Computed values

RPBE on rescaled r2SCAN geometries predicts that a suspended (111)-oriented film, 1.77 nm in thickness, of ruthenium monosilicide in Pm-3m, #221 (21-layer slab, Si-terminated on both sides) has a density of states at the Fermi level of 0.193 states/(eV atom).
LDA gives (Ca, Si)-codoped w-GaN with Ca on 8.33% and Si on 8.33% of cation sites (single-domain, fully relaxed Ga40Ca4Si4N48 supercell, one special quasi-random structure) (remark: the same calculation in r2SCAN+rVV10 missed its lab check) a piezoelectric constant d33 of 3.6 pm/V, a piezoelectric constant d31 of -1.8 pm/V, a piezoelectric constant d15 of -4.3 pm/V and a piezoelectric constant d33,f of a clamped film (along c) of 2.44 pm/V.
r²SCAN predicts that Mn substituting for Al at the Σ5 (310)[001] symmetric tilt grain boundary in CsCl-type NiAl (one solute atom per 0.78 nm²) (remark: not checked against measurements; the host has moments that may be an artifact) has a Rice-Wang change in the work of separation per solute atom (negative if embrittling) (solute left where the cleavage finds it) of 0.02 eV, a change in the work of separation per area (solute left where the cleavage finds it) of 0.00 J/m² and a free-surface segregation energy from a substitutional site in bulk NiAl (negative if bound) (solute left where the cleavage finds it) of -0.12 eV.
PBEsol predicts that an adatom of aluminum on Al3Li(110) (AuCu3 structure type) with both Al and Li in the top layer (surface atoms repositioned to the most stable arrangement identified in the cell of the ideal termination) (remark: the same calculation in r2SCAN missed its lab check on pure metals' adatoms; its lowest form is Al on Li's site plus Li adatom; this form of the face wouldn't be stable in equilibrium) has a migration barrier (along [001]) of 0.24 eV, an activation energy of diffusion, formation plus migration (along [001], stoichiometric crystal at 300 °C) of 0.63 eV, a migration barrier counted from the lowest metastable state on its path (along [001]) of 0.07 eV, a saddle-point energy relative to the unreconstructed defect (along [001]) of 0.04 eV, a migration barrier (across [001]) of 0.50 eV and an activation energy of diffusion, formation plus migration (across [001], stoichiometric crystal at 300 °C) of 0.89 eV.
r²SCAN predicts that an In atom (with a share of the trapped electrons; neighbours O at 2.12, 2.16, 2.29 and 2.36 Å; nearest metal Zn at 2.80 Å; 4.91 Å from the defect) at an O vacancy holding one H (charge -1; as H on metal; the missing O was bonded to 4 Zn; nearest metals Zn at 1.9 Å, Zn at 2.1 Å, Zn at 2.1 Å, Zn at 2.8 Å and Zn at 3.0 Å) in amorphous In-Ga-Zn oxide (In:Ga:Zn = 1:1:4) (remark: such values missed their lab check, which had only other elements; a learned potential made the glass; it may ionize in a larger cell; metals trap two of the electrons, and in HSE06 such forms are almost never as stable as charge +1) has a quadrupole coupling C_Q of ¹¹⁵In of -257 MHz and a field-gradient asymmetry η of 0.19.
ωB97M-V//r2SCAN+rVV10 predicts that the etch step (*O)2SiF2 + HCl(g) → (*O)SiClF2 + *OH (HCl breaking the Si-O back bond) on α-quartz SiO2(0001) with 9.7 geminal silanols per nm² (1.44 nm² cell) (remark: not checked against measurements) has an adsorption energy before reaction (negative if bound) of -0.48 eV, a reaction energy (from the separated reactants to the product) of 0.71 eV and a reaction energy (from the separated reactants to the product, at the best site found) of 0.18 eV.
r2SCAN+rVV10 gives one HCl molecule in hydrogenated amorphous silicon carbonitride (SiCN:H) with 21% H (modelled as Si46N32C26H28) (at one cell's bottleneck, in a ring of 11 Si, 5 C and 6 N atoms, centred 1.77 Å from the nearest atom of the undisturbed glass, closest contact H to H 1.42 Å, at the transition state) (remark: the glass is a bond-switching model; for the intact gas, which may also react with the glass) a Bader charge of the molecule of -0.05 e, a bond length in the molecule of 1.314 Å, a largest displacement of an atom of the glass of 0.64 Å and a strain energy of the glass of 0.63 eV.
r2SCAN+rVV10 predicts that a free-standing (101) film of 6 cation layers cut from polar orthorhombic (Pmn21) HfO2 (indexed on a 3.4 × 5.1 × 3.8 Å cell, bare, faces named by its polarization as cut) (remark: not checked against measurements; the film left that phase as it relaxed, and what it became depends on the search) has a mean cation Bader charge in cation layer 1 (counted from the polarization's positive face) of 2.59 e, a mean cation Bader charge in cation layer 2 (counted from the polarization's positive face) of 2.65 e, a mean cation Bader charge in cation layer 3 (counted from the polarization's positive face) of 2.65 e, a mean cation Bader charge in cation layer 4 (counted from the polarization's positive face) of 2.65 e, a mean cation Bader charge in cation layer 5 (counted from the polarization's positive face) of 2.65 e and a mean cation Bader charge in cation layer 6 (counted from the polarization's positive face) of 2.59 e.
rev-vdW-DF2 on r2SCAN+rVV10 geometries predicts that the reaction Al-O + CH3OH → Al-OCH3 + H-O of one molecule with one Al-O bond in Al2O3 (amorphous) (for cleavage of one 2.08 Å bond selected for a low transition-state energy, where the attacked Al has 5 O neighbors and the departing O has 3 Al neighbors, with angles of 88° and 125° to the bond at that O) (remark: not checked against measurements; a learned potential made the glass; other bonds change too; the search is unsure in glasses with a metal) has an energy of the molecule beside the bond before it reacts (relative to the free gas and the empty glass) of 1.37 eV.
CCSD(T)//PBE0-D3(BJ) gives the gas-phase reaction Al(C2H5)Cl2 → Al(CH2)Cl2 + CH3 (remark: not checked against measurements) a reaction enthalpy at 298 K of 343.4 kJ/mol.
r2SCAN with a full core hole gives an O atom (neighbours Zn at 1.96 Å (which has 4 O), Zn at 1.97 Å (4 O), Zn at 1.98 Å (4 O), Zn at 2.01 Å (4 O)) in amorphous mixed oxide of indium, gallium and zinc in the atomic proportions 3:1:2 (lower-energy rearrangement of defect-free quenched sample 3, with a broadening of 1 eV, photon energies calibrated to the peak measured for ZnO) (remark: not checked against measurements; a learned potential made the glass) a peak cross-section of the O K-edge absorption (1st of 2 peaks) of 1.28 Mb and a peak cross-section of the O K-edge absorption (2nd of 2 peaks) of 0.55 Mb.
HISS gives interstitial hydrogen near the Al2O3/Si(001) heterointerface (0.2 Å into the Si from interface 2, the lower (001) face of Si against Al2O3, bonded to 1 O at charge +1, bonded to 1 Si at charge -1) (remark: one site in one model; a metastable level in HSE06; not converged with the cell's size; its depth differs with its charge; the same calculation in HSE06 missed its lab check) a transition level above valence band of Si (+1/0) of 1.41 eV.
r2SCAN+rVV10 predicts that the etch step *GaF2 + HF(g) → *GaF2-F + H (on 1 O) (HF splitting its H-F bond; once the site has reacted with 2 HF) on bare a-InGaZnO4 (1.16 nm² slab cell) (remark: one patch of a glass that a learned potential made) has a zero-point correction to the activation barrier (from the adsorbed state) of -0.07 eV, a zero-point correction to the transition-state energy (relative to the separated reactants) of 0.03 eV and a zero-point correction to the adsorption energy before reaction of 0.09 eV.
HSE06-D3(BJ)//r2SCAN+rVV10 gives tricarbonyl(trimethylenemethane)ruthenium adsorbed on a full inhibitor layer of butanal (bound by butanal → C4H8O*; 0.9 per nm²) on amorphous Si3N4 with 4.3 NH2 and 4.3 NH per nm² (1.16 nm² cell) (remark: not checked against measurements; one patch of a glass that a learned potential made; the slab has a lower form) a molecular adsorption energy (negative if bound) of -0.82 eV.
PBEsol on r2SCAN geometries gives an extra Rh atom in amorphous Ta40W35Si25 (relaxed from the largest voids, mean over sites) (remark: not checked against measurements; a learned potential made the glass; the glass settled further at some sites) a solution energy (against bulk Rh) of -0.48 eV.
optB88-vdW//rev-vdW-DF2 predicts that the reaction Ti(CH3CH(CH3)O)4(g) + 3 Al(C2H5)3(g) → Al3Ti(s) + 4 CH3C(CH3)O(g) + 9 C2H4(g) + 13/2 H2(g) (remark: this method missed its lab check, putting depositions too far uphill) has an electronic reaction energy of 14.08 eV, a reaction free energy with each gas at 1 bar (200 °C) of 2.06 eV, a reaction free energy with each gas at 1 bar (300 °C) of -0.04 eV and a reaction free energy with each gas at 1 bar (400 °C) of -2.12 eV.
HSE06 on r2SCAN geometries predicts that a Zn atom (bonded to 5 O; 3.58 Å from the defect) at an O vacancy (charge 0; the missing O was bonded to 4 In; nearest metals In at 1.9 Å, In at 2.1 Å, In at 2.2 Å, In at 2.4 Å and Zn at 3.5 Å) in amorphous In-Zn oxide (In:Zn = 1:1) (remark: such values missed their lab check; a learned potential made the glass; it may ionize in a larger cell) has a quadrupole coupling C_Q of ⁶⁷Zn of -12.2 MHz.
PBEsol gives polar orthorhombic HfO2 whose cation sites are 6.25% Al and 6.25% Sc, with 3.12% of the O sites vacant to compensate (zero pressure, one Hf28Al2Sc2O62 SQS) (remark: not checked against measurements; uncertain, as one strain is very soft) a Hill bulk modulus of 179 GPa and a Hill shear modulus of 66 GPa.
HSE06 (relaxed in HSE06) predicts that the N-for-O substitution in amorphous Ga-Zn oxide with 1 Ga to every 2 Zn (O site with original O–Zn bond lengths of 1.90, 1.92, 1.95 and 2.04 Å, EF at the CBM, referenced to ½N2 and ½O2) (remark: a learned potential made the glass; not checked against measurements, and a related check on crystals missed; one site in one model) has a formation energy (charge +1) of 6.38 eV, a formation energy (charge 0) of 4.82 eV and a formation energy (charge -1) of 3.62 eV.
optB88-vdW//rev-vdW-DF2 gives the reaction MoO2Cl2(g) + 2 NH3(g) → Mo(s) + N2(g) + 2 HCl(g) + 2 H2O(g) (remark: this method missed its lab check, putting depositions too far uphill) an electronic reaction energy of 2.39 eV, a reaction free energy with each gas at 1 bar (200 °C) of 0.90 eV, a reaction free energy with each gas at 1 bar (300 °C) of 0.64 eV and a reaction free energy with each gas at 1 bar (400 °C) of 0.38 eV.
r2SCAN on HSE06 geometries gives a vacancy of Ge next to interstitial F in zinc-blende SiGe in F-43m (an ordered alloy, charge -2, spin 1/2, about Cs symmetry, nucleus: Ge with 4 Si at 2.40 to 2.43 Å, 4.13 Å from the atom with the most spin, mean of 2 alike) (remark: rough, as it's sensitive to the k-mesh; the isotropic part lacks core polarization) an isotropic ⁷³Ge hyperfine coupling a of -10.2 MHz and an axial ⁷³Ge hyperfine coupling b (A∥ = a + 2b) of -1.49 MHz.
r2SCAN+rVV10 with HSE06 band edges predicts that a Ge atom occupying a Hf lattice site (Ge(Hf)) in CdI2-type hafnium disulfide (dopant-favourable growth limit, (Δμ_Ge, Δμ_Hf) = (0, -4.21) eV with respect to the elements) (remark: not checked against measurements) has a formation energy with Fermi level at valence band top (charge +2) of 1.02 eV, a formation energy with Fermi level at valence band top (charge 0) of 1.09 eV, a formation energy with Fermi level at valence band top (charge -1) of 2.20 eV, a formation energy with Fermi level at valence band top (charge -2) of 3.38 eV and a formation energy with Fermi level in mid gap of 1.09 eV.
PBEsol + Boltzmann transport with a constant mean free path gives L12 ZrRh3 (r2SCAN-optimized geometry) (remark: not checked against measurements) a transverse orbital magnetoresistance Δρ/ρ (averaged over three axes, with field times mean free path at 100 T nm) of 0.51 %, a transverse orbital magnetoresistance Δρ/ρ (averaged over three axes, with field times mean free path at 1000 T nm) of 19 %, a longitudinal orbital magnetoresistance Δρ/ρ (averaged over three axes, with field times mean free path at 100 T nm) of 0.19 % and a longitudinal orbital magnetoresistance Δρ/ρ (averaged over three axes, with field times mean free path at 1000 T nm) of 3.7 %.
r²SCAN gives fluorite-type AuGa2 a lattice constant a of 6.0985 Å. In experiments on AuGa2 (Fm-3m), a = 6.055 Å (4.2 K).
ωB97M-V without VV10//ωB97X-D3(BJ) predicts that gaseous W(NMe2) (name: (dimethylamido)tungsten) (remark: not checked against measurements) has a mean static electronic polarizability of 16.6 Å³.
r2SCAN-D4//ωB97X-D3(BJ) predicts that the gas-phase dissociation TaF5(OMe2) → TaF5 + Me2O (remark: not checked against measurements) has a bond dissociation energy at 0 K of 1.07 eV.
RPBE//r2SCAN+rVV10 gives the reaction S(g) → S(surface) on clean Ni(111) surface after uptake of 19.2 S atoms/nm² (0.62 nm² slab cell) (remark: r2SCAN+rVV10 missed its lab check; a rebuilt layer, which a real surface needn't reach; its electronic state is in doubt) a mean reaction energy (from zero up to this coverage) of -3.67 eV.
optB88-vdW//r2SCAN+rVV10 gives the reaction O-H* + Ru(tmm)(CO)3 → O-Ru(CO)3(tmm·H)* (Ru(tmm)(CO)3 = tricarbonyl(trimethylenemethane)ruthenium) at a full inhibitor layer of ethanol (bound by EtOH + OH* → C2H5O* + H2O; 5.6 per nm²), less one molecule per cell, on Cu2O(100) with 5.6 bridging OH per nm² (a model of copper's native oxide) (1.43 nm² cell) (remark: not checked against measurements) a transition-state energy (relative to the separated reactants) of 1.34 eV, an activation barrier (from the adsorbed state) of 2.13 eV, a shift of the transition-state energy by the inhibitor (inhibited less uninhibited surface, each at its best site) of 1.17 eV and a reaction energy (from the separated reactants to the adsorbed products) of 0.75 eV.
HSE06 on r2SCAN geometries predicts that a Ga atom (bonded to 5 O; 3.44 Å from the defect) at an O vacancy (charge +2; the missing O was bonded to 1 In and 2 Ga; nearest metals Ga at 2.1 Å, In at 2.3 Å, Ga at 2.8 Å, In at 3.4 Å and Ga at 3.4 Å) in amorphous In-Ga-O with In:Ga = 3:1 (remark: such values missed their lab check; a learned potential made the glass; includes a lasting rearrangement of the glass) has a quadrupole coupling C_Q of ⁷¹Ga of 15.3 MHz.
RPBE + transition-state theory with r2SCAN vibrations predicts that Ru2Si in Pnma (0.2 at.% excess Si) (remark: the same calculation in r2SCAN missed its lab check on diffusion in compounds; a lower path may exist) has a Arrhenius activation energy at 300 °C of the net-transport (not tracer) diffusivity of whole formula units (along c) of 2.69 eV, a log10 of the net-transport (not tracer) diffusivity of whole formula units in cm²/s at 100 °C (along c) of -38.8, a log10 of the net-transport (not tracer) diffusivity of whole formula units in cm²/s at 300 °C (along c) of -26.2 and a log10 of the net-transport (not tracer) diffusivity of whole formula units in cm²/s at 400 °C (along c) of -22.6.
r²SCAN predicts that the O interstitial solute at the 22° (10 -9 -1 7)/(5 -11 6 7) asymmetric GB in hcp-Ru (136 sites prescreened with a machine-learned potential, this one at rank 3 from the most stable, 0.84 solute atoms per square nanometre) (remark: not checked against measurements; the solute changed the boundary's structure) has a segregation energy from its most stable site in bulk Ru (negative if bound) of -2.38 eV.
r2SCAN+rVV10 predicts that a shorted capacitor of tetragonal (P4mm) PbZr0.5Ti0.5O3 (001) between Cu(001) electrodes (17 cation planes thick, ending in PbO, ordered alloy, fcc Cu strained to fit the film, single domain, planes counted from the interface that the polarization points away from) (remark: not checked against measurements; an interface reacted) has a mean cation Bader charge in cation plane 1 of 1.28 e, a mean cation Bader charge in cation plane 2 of 2.44 e, a mean cation Bader charge in cation plane 3 of 1.39 e, a mean cation Bader charge in cation plane 4 of 2.46 e, a mean cation Bader charge in cation plane 5 of 1.40 e and a mean cation Bader charge in cation plane 6 of 2.46 e.